Q: What does PBEsol give for TlInAs2 (P4/mmm)?
A: The average volume per atom is 24.0 Å³/atom.

Task: estimate the PBEsol result for zinc-blende gallium(III) arsenide (-3% biaxial strain in the (001) plane, other dimensions held) (remark: without LO-TO splitting).
Answer: highest Γ-point phonon frequency 289 cm^-1
In experiments on unstrained GaAs (F-43m), the highest zone-centre phonon is 267.5 cm⁻¹ (zone-centre TO phonon).